| Compound | Space group | System | measured | Method | Result |
|---|---|---|---|---|---|
| SnS | P21/m | on the lattice of SnSe | unstrained SnS (orthorhombic, Pnma): hole mass 0.95 m_e (density-of-states) | rVV10 | directionally averaged hole effective mass (harmonic mean) 0.299 m0 |
| PtGe | #187 | - | PtGe (Pnma): volume 16.08 Å³/atom (diffraction) | DFT (PBEsol) | volume 18.2 A^3/atom |
| Th3P4-type U3Sb4 | - | (111) plane strained biaxially by +0.8% | - | PET-OMat-S+D3(BJ) (machine-learned potential) | strain energy per atom 1.223 meV per atom; mean in-plane stress σ∥ (positive = tensile) 0.942 GPa |
| NiPdSn2S6 | #8 | lattice parameters set to PdPtSn2S6 values | - | hybrid DFT (HSE06) | calculated E_gap 1.94 eV |